Computed values

r²SCAN run on silver (space group Im3̄m, no. 229) finished: density = 10.24 g/cm³, mean distance to the nearest neighbour = 2.832 Å, lattice constant a = 3.271 Å, shortest distance from Ag to another atom = 2.832 Å; vs expt.: Ag (cubic close-packed, Fm-3m): density 10.5 g/cm³
PBEsol run on ZnCdTe₂ (space group P3m1, no. 156) finished: density = 5.788 g/cm³, mean distance to the nearest neighbour = 2.681 Å, lattice constant a = 4.424 Å, lattice constant c = 7.328 Å, mean distance from the Te site to its 4 nearest neighbours = 2.725 Å
PBEsol run on CrBe₁₂ (space group I4/mmm, no. 139) finished: density = 2.492 g/cm³, mean distance to the nearest neighbour = 2.143 Å, lattice constant a = 7.201 Å, lattice constant c = 4.115 Å, mean distance from the Cr site to its 20 nearest neighbours = 2.622 Å; vs expt.: density 2.437 g/cm³ (X-ray density), a = 7.219, c = 4.168 Å (X-ray diffraction)
r²SCAN run on rhombohedral silver antimony telluride finished: density = 7.108 g/cm³, mean distance to the nearest neighbour = 3.027 Å, lattice constant a = 4.335 Å, lattice constant c = 20.87 Å, shortest distance from Ag to another atom = 3.005 Å; vs expt.: a = 4.295, c = 21.073 Å (neutron powder diffraction); AgSbTe2 (Fm-3m): density 7.12 g/cm³ (X-ray density)
PBE+D3(BJ) run on AlGaSe2Te (space group R3m) finished: density = 5.539 g/cm³, mean distance to the nearest neighbour = 2.595 Å, lattice constant a = 3.741 Å, mean distance from the Al site to its 6 nearest neighbours = 2.681 Å
PBEsol run on ScB₃N₄ (space group Cm, no. 8) finished: density = 3.268 g/cm³, mean distance to the nearest neighbour = 1.550 Å, lattice constant a = 9.086 Å, lattice constant b = 2.641 Å, lattice constant c = 5.859 Å, β of the conventional cell = 105.4 °
PBEsol run on SnZr₂O₃ (space group P6̄m2, no. 187) finished: density = 6.930 g/cm³, mean distance to the nearest neighbour = 2.311 Å, lattice constant a = 3.113 Å, lattice constant c = 9.972 Å, mean distance from the Sn site to its 12 nearest neighbours = 3.019 Å
PBEsol run on InBSBr₄ (space group F4̄3m, no. 216) finished: density = 3.889 g/cm³, mean distance to the nearest neighbour = 2.528 Å, lattice constant a = 9.342 Å, mean distance from the Br site to its first shell of neighbours = 1.990 Å
rev-vdW-DF2 run on Ge2NBr (space group Pmn21) finished: density = 5.135 g/cm³, mean distance to the nearest neighbour = 2.177 Å, lattice constant a = 3.464 Å, lattice constant b = 10.63 Å, lattice constant c = 4.201 Å, mean distance from the Br site to its 2 nearest neighbours = 2.668 Å
PBEsol run on SnHfO₄ (space group R3̄m, no. 166) finished: density = 9.263 g/cm³, mean distance to the nearest neighbour = 2.172 Å, lattice constant a = 3.518 Å, lattice constant c = 18.12 Å, mean distance from the Sn site to its 8 nearest neighbours = 2.199 Å
PBE run on Hf₂Ba₂Se₃Te₃ (space group P6̄m2, no. 187) finished: density = 6.432 g/cm³, mean distance to the nearest neighbour = 2.962 Å, lattice constant a = 7.557 Å, lattice constant c = 6.532 Å, mean distance from the Hf site to its 8 nearest neighbours = 2.903 Å
PBEsol run on SbNbO₄ (space group Cmmm, no. 65) finished: density = 5.796 g/cm³, mean distance to the nearest neighbour = 2.027 Å, lattice constant a = 7.026 Å, lattice constant b = 7.143 Å, lattice constant c = 3.181 Å, mean distance from the O site to its 3 nearest neighbours = 2.131 Å; vs expt.: SbNbO4 (stibiocolumbite, Pna21): density 5.728 g/cm³ (calculated from X-ray cell)
PBEsol run on Sn (space group Pm-3m) finished: density = 7.045 g/cm³, mean distance to the nearest neighbour = 3.036 Å, lattice constant a = 3.036 Å, mean distance from the Sn site to its 6 nearest neighbours = 3.036 Å; vs expt.: Sn (β (white), I41/amd): density 7.31 g/cm³ (293 K)
PBE run on molybdenum mononitride (space group P6₃mc, no. 186), at 10 GPa, starting from the wurtzite structure finished: density = 7.971 g/cm³, mean distance to the nearest neighbour = 1.965 Å, shortest distance from Mo to another atom = 1.965 Å; vs expt.: MoN (hexagonal) at ambient pressure: density 9.2 g/cm³ (298 K)
PBE run on InAuRb₂Br₆ (space group Fm3̄m, no. 225) finished: density = 4.662 g/cm³, mean distance to the nearest neighbour = 2.999 Å, lattice constant a = 11.11 Å, mean distance from the Br site to its 2 nearest neighbours = 2.777 Å
PBE run on B2 TiRu (space group Pm3̄m, no. 221) finished: density = 8.468 g/cm³, mean distance to the nearest neighbour = 2.667 Å, lattice constant a = 3.080 Å, mean distance from the Ti site to its 8 nearest neighbours = 2.667 Å; vs expt.: a = 3.06 Å (CsCl type)